Calculated properties

| Formula | Space group | System | measured | Functional | Remark | Result |
|---|---|---|---|---|---|---|
| trigonal MgPb3Sn2Se6 | P3m1, No. 156 | - | - | DFT-LDA | doubtful: it includes the strain energy of another functional's geometry | ΔH_f -0.58 eV atom⁻¹ |
| orthorhombic BaAu4Se3 | Cmcm, No. 63 | - | - | r2SCAN meta-GGA | - | atomic volume 24.1 Å^3/atom |
| Hg2CaGe | Fm-3m | - | - | PET-OMAD-S (machine-learned potential) | - | min. optical phonon freq. at Γ (imag. as negative) 69.93 cm-1 |
| orthorhombic hafnium digermanide (HfGe2) | Cmcm, No. 63 | +3% [100] uniaxial strain, lateral dimensions fixed | - | PET-OMAD-S (machine-learned potential) | - | E_strained − E_unstrained 8.820 meV per atom; uniaxial stress (tension positive) 5.247 GPa |
| Ta2W4Mo | R-3m | - | - | DFT-LDA | - | density of states N(E) averaged over approximately E_F ± 0.2 eV 0.404 states/eV per atom |
| orthorhombic palladium disulfide (PdS2) | Pnnm, No. 58 | (100) in-plane biaxial strain of +2.4% | unstrained PdS2 (Pbca): band gap = 0.7 eV | PBEsol+DMFT | - | calculated energy band gap 0.00 eV |
| tetragonal RaMn2Bi2 | I4/mmm, No. 139 | - | - | HSE06 hybrid DFT | not the ground state; doubtful: it includes the strain energy of another functional's geometry | ΔH_f -0.41 eV atom⁻¹ |
| monoclinic As2Te5 | C2/m, No. 12 | - | - | rev-vdW-DF2 | - | atomic volume 30.7 Å^3/atom |